First-principles data

Rb2SnCl2F2 (Pnma) by r2SCAN+rVV10 => volume 26.5 Å³ per atom
gallium selenide (GaSe3) (P-1) by HSE06 => volume 31.5 Å³ per atom
Pt2Sn5 (R-3m) by r2SCAN => volume 23.8 Å³ per atom
monoclinic WO3 (P21/c) by r2SCAN => volume 13.4 Å³ per atom; vs observed: volume 13.22 Å³/atom (diffraction)
Sn2GeTeSe2 (Pnma), temperature: 300 by Boltzmann equation in PET-MAD, on a structure that the potential relaxed and DFT didn't => share of the lattice thermal conductivity that is tunnelling between modes at 300 K by the Boltzmann equation in a learned potential 7.72 %, share of the heat-carrying phonons' scattering that is by four-phonon collisions at 300 K by the Boltzmann equation in a learned potential 12.8 %, free path beyond which half of the heat is carried at 300 K by the Boltzmann equation in a learned potential 18.1 nm, lattice thermal conductivity along a at 300 K by the Boltzmann equation in a learned potential 0.44 W/(m K), lattice thermal conductivity along b at 300 K by the Boltzmann equation in a learned potential 3.67 W/(m K), lattice thermal conductivity along c at 300 K by the Boltzmann equation in a learned potential 1.07 W/(m K)
bismuth indium oxide (BiInO3) (Pnma), (121) surface plane by r2SCAN (remark: perhaps lowered by a distortion) => surface energy 0.92 J/m²
mercury tantalum fluoride (Hg3TaF6) (C2/m) by r2SCAN+rVV10 => magnetic moment 0.00 μB per atom
barium zinc selenide (BaZn2Se3) (Pmn21), wavelength: 355, thickness: 2000, diameter: 80, bias: 5, gap: HSE06, bands: semilocal, shift: 0.9 by AMSET (on r2SCAN's bands) (remark: with an input set by hand) => mobility of electrons in the photodiode 82.6 cm²/(V s), mobility of holes in the photodiode 5.7 cm²/(V s)
ordered Hf0.5Zr0.5O2 (I-4m2), temperature: 300 by r2SCAN => lattice thermal conductivity in its best direction at 300 K by the Boltzmann equation in r2SCAN 17.39 W/(m K), mean lattice thermal conductivity with one isotope of each element at 300 K by the Boltzmann equation in r2SCAN 13.99 W/(m K), share of the heat-carrying phonons' scattering that is by four-phonon collisions at 300 K by the Boltzmann equation in r2SCAN 10.5 %, free path beyond which half of the heat is carried at 300 K by the Boltzmann equation in r2SCAN 38.4 nm, lattice thermal conductivity along a at 300 K by the Boltzmann equation in r2SCAN 17.39 W/(m K), lattice thermal conductivity along b at 300 K by the Boltzmann equation in r2SCAN 17.39 W/(m K)
Nb5MoB12 (R-3m) by r2SCAN => magnetic moment 0.00 μB per atom
La2Rh3Ga9 intermetallic (Cmcm) by r2SCAN => magnetic moment 0.00 μB per atom
ordered Hg0.5Zn0.5Te (Pna21) by Boltzmann equation in r2SCAN+rVV10 => share of the lattice thermal conductivity that is tunnelling between modes at 300 K by the Boltzmann equation in r2SCAN 10.00 %, ratio of the best direction's lattice thermal conductivity to the worst's at 300 K by the Boltzmann equation in r2SCAN 1.20, lattice thermal conductivity in its worst direction at 300 K by the Boltzmann equation in r2SCAN 0.82 W/(m K), mean width of the phonons, as a share of their frequency, at 300 K by the Boltzmann equation in r2SCAN 4.20 %, mean lattice thermal conductivity in r2SCAN with dispersion forces at 300 K 0.89 W/(m K)